With sX-LDA, we obtain for a (112̄0)-oriented film of RbBS₂ (about 8 Å thick, with Na for the outermost Rb) a calculated smallest valence-to-conduction band gap at the same k-point of 3.513 eV.

Calculations on the (110) facet of CaLa₂Pt₂PdSn₃ (space group Amm2) (7.9 Å film) with PET-OMat-S (machine-learned potential) yield a surface energy σ of 0.99 J m⁻².

Calculations on the (112̄0) facet of YInSn (space group P3m1) (6.9 Å film) with PBEsol yield a surface energy σ of 0.74 J m⁻².

Calculations on the (100) facet of Na₂PdSe₂ (space group Cmc2₁) (3.7 Å film) with SCAN+rVV10 (remark: doubtful: it includes the strain energy of another functional's geometry) yield a surface energy σ of 0.72 J m⁻².

Calculations on TiNb₂Mo₃ (space group Cmm2) with PBEsol yield a K_0 of 207 GPa.

With BEEF-vdW, we obtain for neutral oxygen at an interstitial site in Ti₂FeIr (space group Fm3̄m) (32-atom cell) an average DOS within approximately ±0.4 eV of the Fermi level of 0.678 states/eV per atom, a spin polarization near the Fermi level of 33.88 %, a total magnetization of the cell of 6.619 μ_B and a largest atomic spin magnetic moment of 1.434 μ_B.

With HSE06, we obtain for substitutional potassium on the barium site in BaMgSnAs₂ (space group Cc) (1 in 6) an average DOS within approximately ±0.4 eV of the Fermi level of 0.109 states/eV per atom.

Calculations on the (010) facet of HfZr₂Rh₂NiAl₃ (space group Amm2) (18.2 Å film) with r²SCAN yield a surface energy σ of 2.16 J m⁻².

Calculations on the (101) surface of SrYSe2F (space group P4/nmm) (7.8 Å film) with HSE03 yield an EA of 2.51 eV.

Calculations on SnGeIn4Se8 (space group R3m) with r²SCAN yield a lattice parameter a of 8.142 Å and a unit cell dimension c of 20.48 Å.

With HSE06, we obtain for substitutional iron on the nickel site in Sc₃Ru₂Ni (space group P4/mmm) (1 in 4) (remark: doubtful: it includes the strain energy of another functional's geometry) an energy of substitution of 0.96 eV.

Calculations on TaMnIr₂ (space group P4/mmm) with r2SCAN+rVV10 yield an average DOS within approximately ±0.4 eV of the Fermi level of 0.577 states/eV per atom, a spin polarization near the Fermi level of -19.62 % and a largest atomic spin magnetic moment of 3.679 μ_B.

Calculations on Cs₂AgBi (space group Cmcm) with r²SCAN yield a lattice parameter a of 11.84 Å, a lattice parameter b of 8.559 Å, a unit cell dimension c of 7.029 Å, a crystal density of 5.433 g/cm3, an avg. NN distance r_NN of 3.347 Å and an average distance between Ag and its 2 nearest neighbours of 2.776 Å.

Calculations on the (101̄0) facet of LaY₂ScIn₄ (space group R3̄m) (7.6 Å film) with PBEsol yield a surface energy σ of 1.06 J m⁻².

With PBEsol, we obtain for Mg5Pd4Ni (space group P4/mmm) (remark: without LO-TO splitting) a maximum zone-center phonon frequency (no LO-TO splitting) of 305 1/cm.

Calculations on Na4Ca2Ge2ICl11 (space group P1) (middle pair) with CHGNet 0.3.0 (machine-learned potential) yield a pair binding energy (negative = bound) of -0.035 eV.

With PET-MAD-S 1.6 (machine-learned potential), we obtain for WPt₄ (space group I4/m) a frequency of the lowest Γ-point optical mode (negative values denote imaginary frequencies) of 101.7 1/cm.

With r²SCAN, we obtain for substitutional cadmium on the lithium site in LiNi₂P₂ (space group I4/mmm) (1 in 5) an average DOS within approximately ±0.4 eV of the Fermi level of 0.478 states/eV per atom.

With HSE03+SOC, we obtain for the (001) surface of orthorhombic CsO4I (space group Pnma) (7.2 Å film) an EA of 3.77 eV.

Calculations on an isolated sheet of HfS₂ with WC yield an EA of 5.18 eV.

Calculations on HfW₂RuO₈ (space group Cmm2) with PBEsol+DMFT yield a max. long-lived d moment (PM state) of 0.065 μ_B and a largest instantaneous d-electron local moment of 1.277 μ_B.

With r²SCAN, we obtain for the (001) surface of PdNi (space group C2/m) (8.6 Å film) a net magnetization of 0.59 μB/atom.

Calculations on Mo₅WAl₈ (space group Amm2) with MS-PBEl (remark: doubtful: it includes the strain energy of another functional's geometry) yield a mixing energy relative to W₃Al₄ and Mo₃Al₄ in the I4/mmm structure of -3.771 meV atom⁻¹.

Calculations on the (10-10) surface of IrNi5 (space group P-62m) (3.8 Å film) with PBEsol yield a net magnetization of 0.64 μB/atom.

With HSE06, we obtain for La₄AuZn₂Al (space group C2/m) an average DOS within approximately ±0.4 eV of the Fermi level of 0.704 states/eV per atom.

Calculations on Ir₅Rh₄ (space group Immm) with PBEsol yield a V/N of 13.8 Å³/atom.

With LDA, we obtain for substitutional lead on the lithium site in LiAg₃Br₄ (space group I4̄2m) (1 in 4) (remark: doubtful: it includes the strain energy of another functional's geometry) an energy of substitution of 3.40 eV.

Calculations on Ca₄Ir (space group I4₁/amd) with r²SCAN yield an average DOS within approximately ±0.4 eV of the Fermi level of 0.553 states/eV per atom.

With DD-PBE0, we obtain for a neutral gallium vacancy defect (site 4 of 4) in Ga₄Se₃S (space group Pmn2₁) (32-atom cell) a calculated HOMO-LUMO gap of 0.000 eV.

With PBEsol, we obtain for the (112̄0) facet of Ba₂TlPCl₂ (space group P6̄m2) (4.4 Å film) a surface energy σ of 0.35 J m⁻².

With r²SCAN, we obtain for Fe substituting for Mn in MnCo2Al4 (space group R-3m) (1 in 6) an energy of substitution of 0.57 eV.

Calculations on substitutional ruthenium on the indium site (site 1 of 2) in bixbyite In₂O₃ (space group Ia3̄) (1 in 16) with HSE06 yield a calculated largest spacing between adjacent energy levels near the Fermi level of 1.179 eV, a calculated HOMO-LUMO gap of 0.789 eV, a total magnetization of the cell of 1 μ_B and a largest atomic spin magnetic moment of 0.891 μ_B. Measurements on undoped In2O3 (Ia-3) find a band gap of 2.93 eV (single crystal, photoelectron spectroscopy).